DFT results

## Cd2SnCuS4 (space group Imm2)
HSE06 results
theoretical E_gap: 0.0 eV

## PtGe2SSe2 (space group P3m1)
PBEsol results
wavenumber of the lowest-lying optical phonon at the Brillouin zone centre (negative if imaginary): -85.15 1/cm

## HfTi2V2N5 (space group R3m)
PBEsol results
N(E) within ~0.2 eV of E_F: 0.486 states/eV per atom

## LaY2Co2B2N3 (space group I4/mmm)
PET-OMat-S (machine-learned potential) results
wavenumber of the lowest-lying optical phonon at the Brillouin zone centre (negative if imaginary): -146.5 1/cm

## AgBC4PN3 (space group R3m, rhombohedral), +1.2% uniaxial strain along [11-20]
HSE06 results
remark: doubtful
directionally averaged hole effective mass (harmonic mean): 2.620 m_e

## Ga2Al2NP3 (space group Cm), +1% biaxial strain in the (100) plane
TASK results
average electron effective mass: 0.33 m_e

## Ni5S (space group C2/m, monoclinic)
mBEEF results
remark: doubtful: the cells may be in different spin or electronic states, so their differences needn't come from the stated change
N(E) within ~0.2 eV of E_F: 1.051 states/eV per atom

## V4NO (space group I41md)
r2SCAN results
E_f: -1.2 eV per atom

## HfIr5Al4 (space group P4/mmm), +0.75% uniaxial strain along [001]
HSE06 results
theoretical E_gap: 0.0 eV

## TaVO5 (space group Pmc21), +1.5% biaxial strain in the (001) plane
LDA results
theoretical E_gap: 1.5 eV

## Ge6SnTe8 (space group R-3, rhombohedral)
r2SCAN+rVV10 results
atomic volume: 31 Å³ per atom

## AgCu (space group P21/m)
r2SCAN+rVV10 results
remark: doubtful: it includes the strain energy of another functional's geometry
E_f: 0.1 eV per atom

## Co5SnAs2 (space group Immm)
r2SCAN results
magnetization M: 0.6 Bohr magnetons per atom

## Sc2IrCoGa4 (space group Amm2), +1% biaxial strain in the (001) plane
SevenNet-0 (machine-learned potential) results
atomic volume: 16 Å³ per atom

## Nb4Au3 (space group P6/mmm, hexagonal)
HSE06 results
N(E) within ~0.2 eV of E_F: 0.837 states/eV per atom
polycrystalline shear modulus in the Voigt-Reuss-Hill approximation: 65.40 GPa
E_Hill: 176.1 GPa
C11: 275.9 GPa
C12: 188.9 GPa
C13: 116.5 GPa

## Cl (space group Pbca), at 6 GPa
r2SCAN+D3(BJ) results
theoretical E_gap: 1.9 eV

## ordered Mg0.25Cd0.25Hg0.5Se (space group P3m1, trigonal), -3% biaxial strain in the (0001) plane
SOGGA results
strain energy: 12.79 meV/atom
average in-plane normal stress (+ tensile, − compressive): -2.421 GPa

## cubic Mg2Si
RPA@r2SCAN results
E_f: -0.2 eV per atom
measured: formation enthalpy -0.23 eV/atom

## TaAsP (space group P2/c)
HSE06 results
theoretical E_gap: 0.0 eV

## TiFeCo4 (space group F-43m, cubic)
PBEsol results
magnetization M: 1.2 Bohr magnetons per atom

## Mn7Fe (space group I4/mmm, tetragonal)
SevenNet-0 (machine-learned potential) results
E_f: 0.0 eV per atom

## SrP3 (space group C2/m, monoclinic), at 1 GPa
WC results
atomic volume: 21 Å³ per atom

## Zr5Te4 (space group I4/m, tetragonal), -0.8% biaxial strain in the (001) plane
r2SCAN results
N(E) within ~0.2 eV of E_F: 0.564 states/eV per atom
strain energy: 1.346 meV/atom
average in-plane normal stress (+ tensile, − compressive): -1.100 GPa

## Ge3Sc2Se2Te4 (space group R3m, rhombohedral)
LDA results
N(E) within ~0.4 eV of E_F: 0.226 states/eV per atom